Crystal; Symmetry; Case; Method; Computed smallest direct gap [eV]; expt.
orthorhombic indium gallium aluminum antimonide InGaAlSb3; Imm2; -; PBE+D3; 0.352; -
tetragonal zirconia; -; -; HSEsol; 5.806; ZrO2 (tetragonal, P42/nmc): smallest direct gap = 5.87 eV (film, nanostructure, 5 nm layers in Al2O3 nanolaminate, Al2O3 absorption subtracted, optical transmission and reflection)
rhombohedral Na2HCl(11-20) surface; R-3m; film thickness 7.4 Å; HSE06@PBE; 4.299; -
wurtzite gallium antimonide(11-20) surface; P63mc; film thickness 6.4 Å; PBE+D3; 0.921; GaSb (P63mc): band gap = 0.84 eV (nanostructure, monochromated valence EELS onset)
vacancy-ordered double perovskite Rb2SnBr6; Fm-3m; (111) surface, 12.3 Å film; PW91; 1.478; -
AgBiO2; C2/m; -; PBEsol; 1.812; -
tetragonal sodium copper fluoride Na3Cu2F5(1 1 0) surface; I4/mmm; film thickness 7.1 Å; PBEsol; 0.947; -
trigonal Cd2AsCl(11-20) surface; P3m1; film thickness 6.6 Å; HSE06; 1.738; -
rhombohedral copper silver bromide CuAgBr2; R3m; -; PBE+D3(BJ); 0.199; -
tetragonal lead tin oxide PbSnO2; P4mm; atomically thin sheet, layer count 2; LDA; 1.273; -
tetragonal lanthanum vanadate(1 0 0) surface; -; film thickness 11.3 Å; WC; 3.085; -
trigonal MgZnSSe(11-20) surface; P3m1; film thickness 4.1 Å; HSEsol; 4.066; -
rhombohedral In5P4Sb(11-20) surface; R3m; film thickness 4.2 Å; vdW-DF-cx; 1.854; -
tetragonal cadmium zinc telluride CdZnTe2; I-42d; -; HSE06@PBE; 1.751; -
Al2PSb; R3m; -; PBEsol; 0.406; -
rhombohedral CdSiN2(11-20) surface; R3m; film thickness 7.9 Å; PBE; 0.536; -
orthorhombic tantalum niobium oxide TaNbO5; Pmn21; -; HSE06@PBE; 4.799; -
trigonal MoSeS (molybdenum sulfide selenide); P-3m1; atomically thin sheet, layer count 4; LDA; 1.599; -
tetragonal NaS2 (sodium tetrasulfide); I-42d; -; PBE+D3; 2.053; -
alpha-lead(II) oxide; -; atomically thin sheet, 1L nanosheet; HSE06@PBE; 3.633; bulk PbO (P4/nmm): smallest direct gap = 2.84 eV (300 K, optical absorption)
rhombohedral BiSbTe3; R3m; atomically thin sheet, layer count 3; HSE06; 0.551; -
tetragonal Bi2OS2; P4/nmm; atomically thin sheet, layer count 2; PBE+D3; 0.738; Bi2OS2 (P4/nmm): optical gap = 0.99 eV (from a Tauc plot that assumes a direct transition, at an unstated temperature, by diffuse reflectance, on a powder)
CsCl-type cesium hydride(1 1 0) surface; Pm-3m; film thickness 5.4 Å; PBE+D3(BJ); 2.645; CsH (Fm-3m): band gap = 4.4 eV (at zero pressure)
monoclinic GeBiSbTe4; Pm; atomically thin sheet, 1L nanosheet; HSE06; 0.807; bulk GeBiSbTe4 (trigonal, R-3m): band gap = 0.2 eV
rhombohedral molybdenum disulfide; -; atomically thin sheet, layer count 2; rev-vdW-DF2; 1.678; -
orthorhombic cadmium arsenide CdAs(0 0 1) surface; Pbca; film thickness 8.2 Å; HSE06@PBE; 1.224; -
cubic zinc selenide(1 1 0) surface; -; film thickness 10.1 Å; HSE06@PBE; 2.669; ZnSe (F-43m): band gap = 2.7 eV (p-type)
InGaSeTe; P3m1; sheet, 1 layer; HSE06; 2.549; -
hexagonal KSrCO3F; P-6m2; -; HSE06@PBE; 5.946; optical gap = 6.36 eV (single crystal, UV transmission cut-off wavelength)
LaTiTaO6; P312; (11-20) surface, 10.5 Å film; optB86b-vdW; 2.908; -
stishovite (SiO2); P42/mnm; (100) surface, 4.2 Å film; HSEsol; 6.607; bulk SiO2 (P42/mnm): optical gap = 8.75 eV (single crystal, 290 K, optical absorption threshold)
tetragonal BaCdSbF(1 0 0) surface; P4/nmm; film thickness 7.0 Å; HSE06@PBE; 0.976; -